First-principles data

| crystal | space group | case | functional | remark | volume [Å³/atom] | experiment |
|---|---|---|---|---|---|---|
| Ir2Ta | Cmcm | - | DFT-PBEsol | - | 15.1 | - |
| stannite InMn2CuSe4 | - | - | MACE-MPA-0 (machine-learned potential) | - | 25.6 | - |
| huntite-type Al3YB4O12 | - | at a pressure of 12 GPa | DFT-PBEsol | - | 8.5 | Al3YB4O12 (R32) at ambient pressure: volume 9.02 Å³/atom (diffraction) |
| Na2SiS3 | C2/m | - | DFT-PBEsol | - | 22.2 | - |
| NbSrF6 | Fm-3m | uniaxial strain ε = -3.6% along [110] | DFT (LDA) | - | 20.0 | - |
| MnFe3Al2 | P-3m1 | - | DFT-PBEsol | doubtful | 11.1 | - |
| InAlZnS2Te2 | C2 | - | DFT-PBEsol | - | 26.7 | - |
| GaBa2O3Br | P4/nmm | at a pressure of 9 GPa | DFT-r2SCAN | - | 16.8 | - |
| GaAl2PAs2 | Imm2 | -2% biaxial strain in the (100) plane | DFT-r2SCAN | - | 21.4 | - |
| Ni3Mg2B | P4_332 | - | DFT-PBE | - | 11.7 | - |
| Cr5Mo | Cmmm | - | SevenNet-l3i5 (machine-learned potential) | - | 12.3 | - |
| Ag2ScO4 | I4_1/a | - | DFT-r2SCAN | - | 11.6 | - |
| tetrataenite (NiFe) | - | uniaxial strain ε = -1.2% along [001] | DFT-PBEsol | - | 10.7 | unstrained NiFe (P4/mmm): volume 11.49 Å³/atom (diffraction) |
| In2Nb3Hf | P1 | under biaxial strain of -2% in the (001) plane | SevenNet-l3i5 (machine-learned potential) | - | 19.8 | - |
| CoGe2 | C2/m | under biaxial strain of +1% in the (001) plane | DFT-PBEsol | - | 14.2 | - |
| CoVGe | Pnma | - | MACE-MPA-0 (machine-learned potential) | - | 13.0 | - |